Calculations on ordered In0.5Al0.5Se (C2/m, no. 12) with PET-OMAD-S (machine-learned potential) yield a minimum optical phonon frequency ω_min at the Γ point (imaginary modes negative) of 36.45 1/cm.

With PBEsol, we obtain for the silver manganese indium oxide Ag2MnInO4 (C2/m, no. 12) an electronic density of states near the Fermi level (within about 0.4 eV) of 0.156 states/eV per atom, an ω_max(Γ) of the simulation cell of 617.9 1/cm and a maximum local spin moment of 3.222 μ_B.

Calculations on KNa2Hg3SbP (R3m, no. 160) with BEEF-vdW yield a formation energy per atom of 0.04 eV atom⁻¹.

Calculations on the magnesium cadmium zinc oxide Mg2CdZn2O5 (R3m, no. 160) with BEEF-vdW yield a formation energy per atom of -1.87 eV atom⁻¹.

With r²SCAN, we obtain for intermetallic Pd5In (P-6m2, no. 187) a volumetric mass density of 11.19 g/cm^3, a nearest-neighbor distance averaged over all atoms of 2.734 Å, a unit-cell parameter a of 2.910 Å, a lattice parameter c of 13.09 Å and a ⟨d⟩ from the Pd site to its 12 NNs of 2.834 Å.

Calculations on ilmenite-type CdSnO3 with r²SCAN+D3(BJ)-ATM yield a direction-averaged optical dielectric constant of 4.314 and a long-wavelength refractive index n_∞ averaged over polarisation directions of 2.077.

In the lab, unstrained ScSbNi2O6 (trigonal corundum-related Ni3TeO6 type, R3) shows an ordered moment of 1.87 μB (for Ni, 1.7 K, neutron powder diffraction). With PBEsol, we obtain for ScSbNi2O6 (R3, no. 146) (-1% biaxial strain in the (11-20) plane) (remark: not the ground state) a maximum local spin moment of 1.565 μ_B, a total energy per atom referenced to zero strain of 1.933 meV atom⁻¹ and an average of the two in-plane principal stresses (tension taken as positive) of -2.911 GPa.

With r²SCAN, we obtain for the palladium nickel indium antimonide PdNi2InSb (P3m1, no. 156) (at 2.5 GPa) an atomic volume of 16.1 Å3/atom.

Calculations on the hafnium molybdenum tin sulfide HfMoSn2S8 (C2/m, no. 12) (at 0.5 GPa) with r²SCAN yield an electronic density of states near the Fermi level (within about 0.4 eV) of 0.434 states/eV per atom.

Calculations on GdIr3Pt2 (P6/mmm) with r²SCAN yield a C13 of 152.9 GPa, a C33 of 469.7 GPa, a C44 of 105.0 GPa, a maximum local spin moment of 6.786 μ_B, a Hill-averaged Poisson ratio of 0.312 and a polycrystalline P-wave velocity of 4.599 km/s.

Calculations on intermetallic VFeCoAl (F-43m, no. 216) with SevenNet-l3i5 (machine-learned potential) (remark: without LO-TO splitting) yield a maximum zone-center phonon frequency (no LO-TO splitting) of 267 1/cm.

With r²SCAN, we obtain for the hafnium niobium carbide HfNbC2 (P-6m2, no. 187) an electronic density of states near the Fermi level (within about 0.2 eV) of 0.262 states/eV per atom, a ⟨v_F⟩ of 6.401 10⁵ m/s, an orientationally averaged unscreened plasma frequency of 4.645 eV, an unscreened plasma energy in the basal plane of 3.426 eV, an unscreened plasma frequency along c of 6.423 eV and a direction-averaged resistivity scaling figure of merit (ρ_0λ) of 15.55 10⁻¹⁶ Ω m².